Computed values

crystal  space group  case  experiment  method  calculated direct band gap [eV]
indium gallium aluminum nitride InGaAlN3  Cc, #9  under uniaxial strain of +1.6% in the [010] direction, other dimensions fixed  -  PBE0  3.303
K2NaAlF6  Fm-3m  -1% biaxial strain in the (111) plane  -  DFT (r2SCAN)  8.276
PbCsClBr2  P4/mmm, #123  at a pressure of 2 GPa  PbCsClBr2 (alloy, Pnma) at ambient pressure: band gap 2.59 eV  GW (G₀W₀@LDA)  2.529
orthorhombic barium titanate  -  ε_biax = +2% in the (010) plane, all other strains zero  unstrained BaTiO3 (tetragonal, P4mm): smallest direct gap 3.05 eV (single crystal, 298 K, from k^2 extrapolation, optical absorption edge)  DFT (PBE)  3.055